DFT results

Formula & Space group & System & Functional & Mean atomic volume [A^3/atom] & measured \\
\hline
Al$_3$AsBSb$_3$ & R3m & - & SevenNet-l3i5 (machine-learned potential) & 25.7 & - \\
ThGa & R-3m & - & GGA-PBEsol & 26.5 & ThGa (Pnma): volume = 25.58 Å³/atom (diffraction) \\
GeO$_8$Si$_3$ & C2/m & (010) in-plane biaxial strain of +2.25% & PET-MAD-S 1.6 (machine-learned potential) & 8.4 & - \\
Ti4ZrS2Se8 & P-3m1 & at 6 GPa & PBE+D3(BJ) & 18.6 & - \\